Within LDA (VWN), LaSF [P63/mmc] is found to have a computed band gap of 1.8 eV. Measurements on LaSF (tetragonal, PbFCl type, P4/nmm) find an optical gap of 3.0 eV (diffuse reflectance).
Within WC, rock-salt PbTe [Fm-3m] (+2.25% uniaxial strain along [110]) is found to have an E(ε) − E(0) of 2.502 meV per atom and an axial stress under uniaxial loading (tensile positive) of 1.061 GPa.
Al5C3N [P63mc] (biaxial ε∥ = +2%, (0001) plane) was studied in r2SCAN meta-GGA, where its V/N equals 12 Å³/atom. Experiment gives unstrained Al5C3N (P63mc) a volume of 11.22 Å³/atom (diffraction).
CsKTl2Pb2 [P4mm] was studied in HSE06 hybrid DFT, where its V/N equals 40 Å³/atom.